| Compound | Symmetry | Case | Functional | Remark | Result | experimental value |
|---|---|---|---|---|---|---|
| Ta3TiC2Pb2 | P3m1 | - | r2SCAN+SOC | - | formation energy -0.39 eV per atom | - |
| rutile stannic oxide | #136 | -2.25% biaxial strain in the (100) plane, other dimensions held | TASK | - | hole mass (harmonic mean over directions) 1.432 m_e | - |
| cubic yttrium pyrosilicate | #227 | +0.5% uniaxial strain along [110] | PBEsol | - | computed band gap 4.91 eV | - |
| MgTlO6Cl | P312 | - | r2SCAN | - | bulk modulus 126 GPa | - |
| hexagonal Y5Ge3 | #193 | at 3 GPa | LDA | - | density of states within about 0.4 eV of the Fermi level 0.632 states/eV per atom | - |
| monoclinic C10H8As3O6V | #5 | - | HSE06+D3(BJ) | doubtful: it includes the strain energy of another functional's geometry | formation energy -0.15 eV per atom | - |
| β-beryllia | - | -3% uniaxial strain along [100] | HSE06 | - | mean electron effective mass 0.58 electron masses | - |
| Sr3Ti2O7 | I4/mmm | on the lattice of Sr3Ge2O7 | HSE06 | - | computed smallest direct gap 3.800 eV | - |
| monoclinic Ag9Cu | #12 | - | EAM (force field) | without LO-TO splitting | highest zone-center phonon frequency 183 cm⁻¹ | - |
| orthorhombic ReW3S4Se4 | #44 | - | GFN1-xTB (tight binding) | doubtful: it relaxed to a cell whose proportions differ from the given one's by over 8% | density of states within about 0.4 eV of the Fermi level 0.220 states/eV per atom | - |
| orthorhombic MgCd3Se2Te2 | #65 | - | r2SCAN | - | reflectance at 589 nm 34.14 %; refractive index at 589 nm 3.785; refractive index at 193 nm 1.337; extinction coefficient at 193 nm 1.857 | - |
| monoclinic HfAl2F8 | #12 | +2% biaxial strain in the (010) plane, other dimensions held | evGW@r2SCAN | - | computed band gap 7.62 eV | - |
| tetragonal Ba2Zn7Al | #115 | - | PBEsol | - | volume 21.3 Å³ per atom | - |
| hexagonal RbSc2TlSe4 | #187 | - | HSE06 | - | computed band gap 1.92 eV | - |
| NiAs-type titanium monoantimonide | - | - | HSE06 | - | volume 21.6 Å³ per atom | volume 22.91 Å³/atom (diffraction) |
| hexagonal Hf5Al4 | #193 | - | vdW-DF3-opt2 | - | volume 19.1 Å³ per atom | - |
| triclinic C20H14F4O4 | #2 | at 0.5 GPa | r2SCAN+D3(BJ) | - | lowest optical phonon at the zone centre (negative if imaginary) 38.56 cm⁻¹ | - |
| tetragonal SrAuP | #119 | - | PET-OMat-S (machine-learned potential) | - | bulk modulus 62 GPa | - |
| trigonal Mn2Ni5Co | #156 | - | MEAM (force field) | - | lowest optical phonon at the zone centre (negative if imaginary) 50.21 cm⁻¹ | - |
| rhombohedral VSi4C5 | #160 | on the lattice of HfSi4C5 | PBEsol | - | net magnetic moment 0.09 μB per atom | - |
| NbCr3C4 | Pm-3m | -1% biaxial strain in the (001) plane | SCAN+rVV10 | doubtful | energy relative to the unstrained cell 3.325 meV/atom; mean in-plane stress, positive in tension -5.874 GPa | - |
| orthorhombic MnPt2Ni3 | #47 | at 4 GPa | WC | - | density of states within about 0.2 eV of the Fermi level 1.376 states/eV per atom; spin polarisation near the Fermi level -15.09 %; largest spin moment on one atom 3.275 μB | - |
| tetragonal Sc4In2GaN7 | #107 | +0.8% uniaxial strain along [001] | r2SCAN | - | mean transverse strain -0.223 % | - |
| Ga3B3As4Bi2 | P3m1 | +3% uniaxial strain along [11-20] | PBEsol | - | energy relative to the unstrained cell 6.716 meV/atom; uniaxial stress, positive in tension 3.546 GPa | - |